DFT results

formula & space group & case & experimental value & functional & result \\
\hline
MoCo2 & P63/mmc & - & - & PBEsol & density of states within about 0.4 eV of the Fermi energy 1.537 states/eV per atom; Hill shear modulus 137.0 GPa; aggregate Young's modulus Y (VRH) 356.6 GPa; elastic constant C11 516.8 GPa; elastic constant C12 200.8 GPa; elastic constant C13 181.2 GPa \\
Ga3InSe2S2 & No. 156 & ε_[11-20] = +1%, uniaxial & - & LDA & reciprocal of the direction-averaged inverse hole effective mass 0.213 m_e \\
Ag3IBr2 & No. 164 & - & - & GFN1-xTB (tight binding) & compression modulus 55 GPa \\
Sn3N4 & No. 159 & - & Sn3N4 (γ, spinel, Fd-3m): band gap 1.55 eV & HSE06@PBE & calculated band-gap energy 1.41 eV \\
orthorhombic SnSe & No. 62 & - & a = 11.48 Å (orthorhombic Pnma, Pnma setting, powder X-ray diffraction, on the paper's own axes), density 6.13 g/cm³ & rev-vdW-DF2 & a 11.71 Å; b 4.208 Å; unit-cell parameter c 4.439 Å; D_calc 6.000 g cm⁻³; nearest-neighbor distance averaged over all atoms 2.777 Å; minimum Sn–neighbor distance d_min 2.777 Å \\
HfSnO4 & No. 65 & - & - & MACE-MPA-0+D3(BJ) (machine-learned potential) & cell volume per atom 12.5 Å³ per atom \\
W2S3Te & No. 156 & ε_[1-100] = +0.5%, uniaxial & - & PBE0@PBE & calculated band-gap energy 1.66 eV \\
anti-Ruddlesden-Popper Sr4P2O & No. 139 & (001)-plane biaxial strain: +1.5% & - & revPBE+D3(BJ) & reciprocal of the direction-averaged inverse hole effective mass 0.600 m_e \\